Simulation summary

La$_9$Al$_3$N$_2$ (space group P-3m1), gallium on the aluminum site (GaAl) (site 2 of 2), 1 out of 6 / r2SCAN / energy of substitution: -0.3 eV
Ca$_2$MgPt$_2$ (space group Immm) / PET-OMat-S (machine-learned potential) / E$_f$: -0.9 eV atom⁻¹
SrPtGa (space group P-6m2), cadmium on the gallium site (CdGa), 1 out of 8 / PBEsol / density of states within about 0.4 eV of the Fermi energy: 0.567 states/eV per atom
SrRu$_2$GeP (space group I4mm), iron on the ruthenium site (FeRu), 1 out of 10 / r2SCAN / density of states within about 0.4 eV of the Fermi energy: 0.460 states/eV per atom
RaHfO$_3$ (space group Pm-3m), neutral vacant radium site (VRa), simulation box of 35 atoms / r2SCAN / total magnetic moment per cell: 2 Bohr magnetons / maximum site-projected spin moment: 0.103 Bohr magnetons
monoclinic gadolinia, scandium on the gadolinium site (ScGd) (site 1 of 3), 8.33% Sc-doped / PBEsol / computed largest energy gap near the Fermi level: 2.872 eV / computed electronic gap between occupied and empty levels: 2.872 eV; vs experiment: Gd2O3 (C2/m): optical gap = 5.1 eV (roughly, at an unstated temperature, by electron energy-loss spectroscopy, on a thinned polycrystal)
GaAl$_5$P$_4$As$_2$ (space group Cm), carbon on the phosphorus site (CP) (site 1 of 4), 12.5% C-doped / r2SCAN / length of lattice vector a: 14.41 Å / b lattice parameter: 3.810 Å / c: 9.215 Å / average distance from the impurity site to the 4 nearest atoms: 2.006 Å / lattice volume change on a per-atom basis: -4.337 %
Mo$_7$RuN$_8$ (space group P3m1), fluorine on the nitrogen site (FN) (site 4 of 4), 1 out of 16 / LDA / density of states within about 0.4 eV of the Fermi energy: 0.419 states/eV per atom
Mg2Pd2In3 (space group C2/m) / optB88-vdW (remark: doubtful: it includes the strain energy of another functional's geometry) / E$_f$: -0.4 eV atom⁻¹
Cs$_3$PSeS$_2$ (space group Cm) / HSE06 / mass per unit volume: 3.650 g/cm³ / average nearest-neighbor distance ⟨d$_{NN}$⟩: 2.732 Å / average S nearest-neighbor distance: 2.093 Å / average Se nearest-neighbor distance: 2.297 Å
Cs$_2$NbSeCl$_5$ (space group I4mm) / GAM / computed bandgap: 1.7 eV
Bi$_3$Se$_4$ (space group R-3m) / HISS / density of states within about 0.4 eV of the Fermi energy: 0.308 states/eV per atom